First-principles data

strontium monoxide in P4/nmm
functional: RPBE
remark: doubtful: it relaxed to a cell whose proportions differ from the given one's by over 8%
mean atomic volume: 20.3 Å³/atom
experiment: SrO (Fm-3m): volume 17.19 Å³/atom (298 K, diffraction)

AlBN2 in Amm2
functional: rVV10
mean atomic volume: 11.5 Å³/atom

CuRu3 in R-3m
functional: DFT-PBEsol
density: 11.65 g cm⁻³
⟨d_NN⟩: 2.629 Å
lattice parameter a: 2.652 Å
c-axis lattice parameter: 25.74 Å
mean distance d_avg of the 12 nearest atoms from the Ru site: 2.642 Å

SnZnO2 in P3m1, at 10 GPa
functional: DFT-PBE
lattice parameter a: 3.198 Å
c-axis lattice parameter: 12.37 Å
density: 6.553 g cm⁻³
⟨d_NN⟩: 2.066 Å
mean distance d_avg of the 4 nearest atoms from the Sn site: 2.265 Å

K2Na2OI2 in I4/mmm
functional: SevenNet-l3i5 (machine-learned potential)
mean atomic volume: 32.4 Å³/atom

Ba2SnTiO6 in P4/mmm, -0.5% biaxial strain in the (110) plane
functional: DFT-PBEsol
remark: doubtful
electron band mass: 0.65 m_e

Na3PaF8 in I4/mmm, +2.4% uniaxial strain along [001], other dimensions held
functional: SevenNet-l3i5 (machine-learned potential)
E_strain: 2.114 meV atom⁻¹
uniaxial stress (tension positive): 1.986 GPa

V2RuCoSi2 in R-3m
functional: LAK
density of states within about 0.2 eV of the Fermi energy: 0.842 states/eV per atom

Ti5CN4 in R-3m, -1% biaxial strain in the (11-20) plane
functional: GFN1-xTB (tight binding)
E_strain: 2.295 meV atom⁻¹
average in-plane normal stress (+ tensile, − compressive): -4.237 GPa

In2TlAlSb4 in P-4m2
functional: DFT-PBEsol
remark: doubtful: it includes the strain energy of another functional's geometry
E_f: -0.01 eV/atom

GaFeO3 in R32
functional: DFT-PBEsol
remark: not the ground state
total magnetic moment per atom: 1.00 μ_B/atom
experiment: GaFeO3 (orthorhombic Pc2_1n, Pna21): saturation moment per atom 0.09 μB (ceramic, 5 K, vibrating sample magnetometry)

SiGe in P63/mmc
functional: DFT (r2SCAN)
mean atomic volume: 17.8 Å³/atom

MnP-type nickel monosilicide
functional: DFT-PBE
remark: doubtful: it includes the strain energy of another functional's geometry
E_f: -0.48 eV/atom
experiment: formation enthalpy -89.6 kJ/mol (298 K)

Sc3GaAlN5 in Cm, on the lattice of In3GaAlN5
functional: DFT (LDA)
remark: doubtful
hole effective mass (harmonic mean over directions): 0.744 m_e

CoPtNi in I4mm
functional: DFT (r2SCAN)
E_f: -0.08 eV/atom

InScAl2O6 in Cm
functional: MACE-MPA-0+D3(BJ) (machine-learned potential)
G_Hill: 65.20 GPa
aggregate Young's modulus Y (VRH): 168.0 GPa
polycrystalline Poisson's ratio ν (Hill average): 0.288
speed of sound (longitudinal, polycrystalline): 6.835 km s⁻¹
S-wave velocity of the polycrystalline material: 3.727 km s⁻¹
elastic Debye temperature θ_D: 557.2 K